formula	space group	system	theory	result	measured
SnTi$_{2}$Pb$_{3}$O$_{9}$	P4/mmm, No. 123	-	PBEsol	lattice parameter a 3.981 angstrom; unit-cell edge length c 11.88 angstrom; crystallographic density D$_{x}$ 8.648 g/cm³; average nearest-neighbor distance ⟨d$_{NN}$⟩ 2.124 angstrom	-
SnZrSr$_{2}$O$_{6}$	P4/m, No. 83	ε$_{biax}$ = +0.5% in the (110) plane	PBEsol	strain component in the direction normal to (110) -0.285 %	-
galena (lead sulphide)	-	-	LDA	largest normal-mode wavenumber at the simulation cell's Brillouin-zone center 214.9 1/cm; reciprocal of the direction-averaged inverse hole effective mass 0.139 m_e	hole mass 0.1 m_e
zinc-blende mercuric telluride	-	-	PBEsol	bulk modulus B$_{0}$ 43 GPa	bulk modulus 44 GPa (cubic ZnS type, mean cation polyhedral modulus, equals crystal's by symmetry)
ordered GaSe$_{0.25}$S$_{0.75}$	Pm, No. 6	-	GW (G0W0@PBEsol)	calculated electronic band gap 2.66 eV	-
elpasolite cesium sodium indium chloride	-	ε$_{biax}$ = +1.6% in the (001) plane	PBE	electron band mass 0.44 m_e	-
PbK$_{4}$CTe	R3m, No. 160	using the K$_{4}$PbCSe cell parameters	PBE+D3(BJ)	calculated electronic band gap 0.76 eV	-
PtNbTe$_{4}$	P2/m, No. 10	-	PBE	average DOS within approximately ±0.2 eV of the Fermi level 0.616 states/eV per atom	-
LuRu3B2	P6/mmm	-	r2SCAN	lattice parameter a 5.445 angstrom; unit-cell edge length c 3.011 angstrom; crystallographic density D$_{x}$ 10.73 g/cm³; average nearest-neighbor distance ⟨d$_{NN}$⟩ 2.315 angstrom; shortest center-to-vertex distance in the Lu coordination polyhedron 3.011 angstrom; maximum distance from Lu to its first-shell neighbors 3.144 angstrom	a = 5.439, c = 3.016 Å (diffraction)
ordered InGa$_{0.5}$Al$_{0.5}$S$_{3}$	R3, No. 146	-	PBE	electron band mass 0.11 m_e	-
Ru2IrNi	P3m1	-	PBE	c-axis resistivity scaling figure of merit (ρ$_{0λ}$) 6.767 10⁻¹⁶ Ω m²	-
NbTaO$_{5}$	Pmm2, No. 25	-1% axial strain in the [001] direction	HSE06@PBE	calculated minimum direct band gap 4.520 eV	-
γ-TiH	P42/mmc	-	MACE-MPA-0 (machine-learned potential)	mean atomic volume 10.0 A^3/atom	-
anhydrous zinc sulfate	I$\bar{4}$, No. 82	-	PBE	crystallographic density D$_{x}$ 2.805 g/cm³; average nearest-neighbor distance ⟨d$_{NN}$⟩ 1.569 angstrom; lattice parameter a 5.021 angstrom; unit-cell edge length c 7.583 angstrom; mean bond length between the Zn site and its 4 nearest neighbours 1.967 angstrom	ZnSO4 (orthorhombic, Pnma): density 3.8 g/cm³ (298 K)
caesium calcium bromide	P6$_{3}$/mmc, No. 194	-	revPBE+D3(BJ)	calculated minimum direct band gap 4.323 eV	-
PbHfBa$_{2}$O$_{6}$	P4/mmm, No. 123	(001) in-plane biaxial strain of +3%, no out-of-plane cell relaxation	PET-MAD-S 1.6+D3(BJ) (machine-learned potential)	E$_{strained}$ − E$_{unstrained}$ 27.65 meV per atom; half-trace of the in-plane stress tensor (compression negative) 9.042 GPa	-